{"compound": "MnCo2Ga3", "space_group": "P4/mmm", "method": "r²SCAN", "average interband ε2 from 800 to 2500 nm": 35.0, "spectrally averaged (700–1350 nm) volume-normalised absorption of a small nanosphere in water [μm² per μm³]": 6.2, "spectrally averaged (400–700 nm) volume-normalised absorption of a small nanosphere in water [μm² per μm³]": 16.9}
{"compound": "Mg3Au2Zn(151)", "space_group": "Cmmm", "method": "r²SCAN", "surface formation energy [J m-2]": 0.91}
{"compound": "beta-GaAlO3", "measured": "GaAlO3 (alloy, R-3c): band gap = 6.45 eV (film, XPS energy-loss onset)", "method": "DD-RSH-CAM with spin-orbit coupling", "calculated band gap [eV]": 6.95}
{"compound": "Bi3InSe6", "space_group": "R3m", "measured": "Bi1.5In0.5Se3 (alloy, R-3m): band gap = 0.6 eV (film, optical)", "method": "HSE06", "calculated band gap [eV]": 0.82}
{"compound": "β-MnO2", "space_group": "P42/mnm", "measured": "ordered moment = 2.34 μB (for Mn)", "method": "r²SCAN", "max. atomic moment [μB]": 2.39, "spontaneous magnetization [T]": 0.00, "energy by which FM order is favored over the best competing order [meV per magnetic atom]": -59}
{"compound": "Ba3SrTa2O9", "space_group": "P63/m", "system": "(10-14) surface", "method": "r²SCAN", "E_vac − E_VBM [eV]": 5.01}
{"compound": "LaCuAsO", "space_group": "P4/nmm", "method": "r²SCAN", "remark": "without scattering by electrons; metallic, and in good metals electrons carry most of the heat; the lattice part leaves out scattering by electrons, so may be too high", "BTE-calculated LTC along the a axis at 300 K using r2SCAN [W/m·K]": 5.09, "phonon thermal conductivity along b at 300 K from r²SCAN Boltzmann transport calculations [W/m·K]": 5.09, "r2SCAN BTE lattice thermal conductivity along c at 300 K [W/m·K]": 1.37, "isotopically pure average lattice thermal conductivity at 300 K (r2SCAN, BTE) [W/m·K]": 3.86, "highest principal lattice thermal conductivity (LTC) at 300 K from an r2SCAN phonon BTE calculation [W/m·K]": 5.09}
{"compound": "magnesium orthovanadate", "space_group": "Cmce", "method": "DD-r²SCANH", "DD-r²SCANH Eg(min. direct) − Eg(fundamental) [eV]": 0.01}
{"compound": "RbEr2Cu3S5", "space_group": "Cmcm", "method": "r²SCAN", "E_form [eV atom⁻¹]": -1.46}
{"compound": "YWN3", "space_group": "C2/c", "method": "HSE06", "a-axis lattice thermal conductivity at 300 K (BTE, HSE06) [W/m·K]": 6.76, "κ_lat along the b axis at 300 K from the phonon Boltzmann equation in HSE06 [W/m·K]": 5.66, "lattice part of the thermal conductivity parallel to c at 300 K (Boltzmann transport theory, HSE06 hybrid DFT) [W/m·K]": 10.82, "phonon mean free path at 50% cumulative lattice thermal conductivity at 300 K (BTE, HSE06) [nm]": 52.1, "mean lattice contribution to the thermal conductivity at 300 K with all elements monoisotopic (Boltzmann equation, HSE06) [W/m·K]": 7.77, "fraction of the scattering of heat-carrying phonons arising from four-phonon (4ph) processes in an HSE06 Boltzmann transport calculation at 300 K [%]": 4.0}
{"compound": "D019 MoRh3", "space_group": "P63/mmc", "system": "(0001) surface", "method": "r²SCAN", "surface formation energy [J m-2]": 2.54}
{"compound": "Ta2Au(113)", "space_group": "Fmmm", "method": "r²SCAN", "work function Φ [eV]": 4.66}